DFT results

GGA-PBE run on Ta2As3P (Cm), +2% uniaxial strain along [001] finished: E(ε) − E(0) = 5.104 meV per atom, longitudinal stress in uniaxial tension (+) or compression (−) = 4.571 GPa
GGA-PBEsol run on TiNbRu₂ (Fm-3m, No. 225) (remark: doubtful) finished: mean density of states in a window of roughly ±0.2 eV centred on EF = 0.838 states/eV per atom
GGA-PBE run on K3NaAu8 (P3m1) finished: average volume per atom = 23.2 Å^3/atom
GGA-PBEsol run on SiO2 (P6222), +1.2% biaxial strain in the (10-10) plane finished: E(ε) − E(0) = 2.414 meV per atom, mean in-plane stress (negative in compression) = 2.471 GPa
GGA-PBE run on PbAs2S4 (Pnma), +1.5% biaxial strain in the (010) plane finished: cell length a = 9.609 Å, unit-cell edge length b = 3.745 Å, unit cell dimension c = 18.81 Å, density = 4.761 g/cm3, average nearest-neighbour interatomic distance = 2.418 Å, shortest S–neighbor distance in the first coordination shell = 2.281 Å [measured: PbAs2S4 (Pnma): a = 7.89, b = 4.19, c = 19.62 Å (diffraction, on the paper's own axes); unstrained PbAs2S4 (sartorite, P21/c): density 5.1 g/cm³ (directly measured, natural mineral)]
rSCAN run on InGa (Pm-3m, No. 221) (remark: doubtful: it includes the strain energy of another functional's geometry) finished: enthalpy of formation = 0.11 eV/atom
r²SCAN+D3(BJ)-ATM run on SnSeS, ultrathin sheet, +0.75% biaxial strain in its plane finished: E(ε) − E(0) = 1.318 meV per atom, average in-plane stress σ2D (+ tensile, − compressive) = 0.679 N/m
GGA-PBEsol run on Ba₃SrTa₂O₉ (P-3m1, No. 164), +0.8% biaxial strain in the (11-20) plane finished: electron band mass = 0.69 m_e